Calculated properties

compound  symmetry  case  functional  remark  result  experimental value
MgZn2CdTe2Se2  Pm  -  GGA-PBEsol  doubtful  mean clamped-ion dielectric constant 7.684; mean long-wavelength refractive index 2.772  -
ScBiSe3  P2_1/m  -  GGA-PBEsol  doubtful  mean clamped-ion dielectric constant 12.10; mean long-wavelength refractive index 3.478  -
K2In2Si3GeO12  P1  -  r²SCAN  -  mean clamped-ion dielectric constant 3.010; mean long-wavelength refractive index 1.735  -
GaAl3P2Sb2  P-4m2  ε_[001] = +1%, uniaxial  r²SCAN  doubtful  mean clamped-ion dielectric constant 9.717; mean long-wavelength refractive index 3.117  -
K2HfCl2I4  C2/m  ε_[001] = -1.2%, uniaxial  GGA-PBEsol  -  mean clamped-ion dielectric constant 4.027; mean long-wavelength refractive index 2.007  -
Fr2ScInI6  Fm-3m  on the lattice of Fr2YInI6  GGA-PBEsol  -  mean clamped-ion dielectric constant 4.652; mean long-wavelength refractive index 2.157; refractive index difference n_e − n_o 0.000  -
YCuS2  P-42_1m  -  r²SCAN+D3(BJ)  -  mean clamped-ion dielectric constant 7.447; mean long-wavelength refractive index 2.729  -
c-BAs  -  pressurized to 12 GPa  GGA-PBEsol  -  mean clamped-ion dielectric constant 9.615; mean long-wavelength refractive index 3.101; refractive index difference n_e − n_o 0.000  BAs (F-43m) at ambient pressure: refractive index 3.04 (at 908 nm, Fabry-Perot interference)
MgHg3S4  P3m1  -  EV93  doubtful  mean clamped-ion dielectric constant 7.263; mean long-wavelength refractive index 2.695  -
Sr4SiGeO8  F222  -  r²SCAN+D3(BJ)-ATM  -  mean clamped-ion dielectric constant 2.984; mean long-wavelength refractive index 1.727  -
MgCdS2  I-42d  -  r²SCAN  -  mean clamped-ion dielectric constant 4.499; mean long-wavelength refractive index 2.121; refractive index difference n_e − n_o -0.001  -
MgZn2In2O6  R3m  +2% equibiaxial strain in (11-20), other strain components zero  GGA-PBEsol  doubtful  mean clamped-ion dielectric constant 4.813; mean long-wavelength refractive index 2.194  -